With PBEsol, we obtain for Mn₂Hg₅(100) surface [P4/mbm] (4.9 Å thick) a surface formation energy of 0.69 J m-2.
With OFR2, we obtain for Bi substituting for Si in FeSi2 [P4/mmm] (1 in 16) (remark: doubtful: it includes the strain energy of another functional's geometry) a substitution energy of 3.45 eV.
Calculations on substitutional Cr on the Sn site (next to 6 Se) in Sn₂Pt₃S₃Se₇ [P3m1] (on 1 of 6 sublattice sites) with rVV10 yield a unit-cell parameter a of 3.798 angstrom, a c-axis lattice parameter of 26.79 angstrom, an average bond length at the dopant site (6 nearest neighbors) of 2.560 angstrom and a change in average atomic volume of -2.157 %.
Calculations on LaScP₂ [R3̄m] with PBEsol yield a density of states within about 0.2 eV of the Fermi energy of 0.148 states/eV per atom.
With HSE06, we obtain for the (10-10) surface of Be3ZnCd2Se3Te3 [P31m] (12.2 Å film) an electron affinity (EA) of 3.27 eV.
With r²SCAN, we obtain for CuInTe₂ [R3m] a mean atomic volume of 30.3 Å³/atom. In experiments on CuInTe2 (I-42d), the volume is 29.33 Å³/atom (diffraction).
Calculations on Ta2Ni3PdAu2 [C222] with PBEsol yield a B0 of 231 GPa.
Calculations on a neutral C vacancy defect in RbCO₂ [Pbam] (32 atoms/cell) with PBEsol0 yield a calculated largest gap near EF of 4.452 eV and a calculated highest occupied to lowest unoccupied eigenvalue gap of 4.452 eV.
Calculations on Zr substituting for Cd in zinc-blende CdTe [F-43m] (1 in 16) with r²SCAN (remark: doubtful: the moment doesn't fit the electron count, so bands are partly filled on this k-mesh) yield a calculated largest gap near EF of 1.333 eV and a calculated highest occupied to lowest unoccupied eigenvalue gap of 0.000 eV. In experiments on undoped CdTe (F-43m), the band gap is 1.5 eV (bulk).
With DD-RSH-CAM, we obtain for substitutional Ag on the Cd site in Cd₂SnO₄ [Pbam] (on 1 of 8 sublattice sites) a calculated largest gap near EF of 3.161 eV, a calculated highest occupied to lowest unoccupied eigenvalue gap of 3.161 eV, a total spin moment per cell of 1 Bohr magnetons and a maximum spin magnetic moment on a single atom of 0.543 Bohr magnetons.
With PBEsol, we obtain for Sr₂PtZn(100) surface [P2₁/m] (11.5 Å thick) (remark: doubtful) a density of states within about 0.2 eV of the Fermi energy of 0.484 states/eV per atom.
Calculations on a neutral N interstitial in Li₄Ca₃Si₂N₆ [C2/m] (30-atom cell, μi = μi(pure element)) with LDA (remark: doubtful: it includes the strain energy of another functional's geometry) yield an E_form of 1.64 eV.
Calculations on a neutral Ga vacancy defect (next to 10 Al and 2 Ga) in Ga₅Al₇ [C2/m] (36-atom host supercell, Al-rich regime) with r²SCAN (remark: doubtful) yield an E_form of 0.41 eV.
Calculations on Cl substituting for S in Sc2BiS [R-3m] (1 in 7) with r2SCAN+rVV10 yield a substitution energy of 1.37 eV.
Calculations on Pb₃S₂Te [C2/m] with PET-OMAD-S (machine-learned potential) yield a mean atomic volume of 28.4 Å³/atom.
With r2SCAN+D3(BJ), we obtain for Au₃InGaSb(100) surface [P2₁/m] (7.7 Å thick) (remark: doubtful: it includes the strain energy of another functional's geometry) a surface formation energy of 0.91 J m-2.
Calculations on ilmenite-type ZnGeO₃(101̄1) surface [R3̄] (12.4 Å thick) with LDA yield an E_vac − E_VBM of 7.10 eV.
Calculations on a neutral H interstitial in Cd4SSeTe2 [P-4m2] (32-atom cell) with HSE06 yield a calculated largest gap near EF of 1.323 eV and a calculated highest occupied to lowest unoccupied eigenvalue gap of 0.000 eV.
Calculations on Nb₉TeSe₅ [Fmm2] with PET-MAD-S 1.6 (machine-learned potential) (remark: doubtful: it includes the strain energy of another functional's geometry) yield a Nb₃Te₂–Nb₃Se₂ mixing energy (I4/mmm endmembers as reference) of 1.055 meV atom⁻¹.
With PBEsol+DMFT, we obtain for Pd6NiCu [P4/mmm] a largest long-lived d-shell local moment in the paramagnetic state of 0.844 Bohr magnetons and a largest unscreened (instantaneous) d-shell local moment of 1.051 Bohr magnetons.
Calculations on Ag2HPS4 [P1] with r²SCAN yield a hole effective mass (harmonic mean over directions) of 1.259 m_0, an isotropic shear modulus μ (Hill approximation) of 11.12 GPa, an aggregate Young's modulus Y (VRH) of 29.47 GPa, a VRH Poisson's ratio of 0.325, a longitudinal sound speed in the polycrystalline material of 3.300 km/s and a shear sound speed (polycrystalline) of 1.682 km/s.
With WC, we obtain for NiSnO₃(101̄1) surface [R3̄] (8.6 Å thick) a magnetization M of 0.40 μ_B/atom.
Calculations on LaTaN₂O(110) surface [Pmc2₁] (9.9 Å thick) with HSE06 yield a calculated Eg (direct) of 3.024 eV. As measured, bulk LaTaN2O (alloy, Imma) has a band gap of 2.0 eV (optical measurement).
Calculations on KNaTlPO4 [I-4] with PBEsol yield an electron effective mass m* of 0.78 m_0.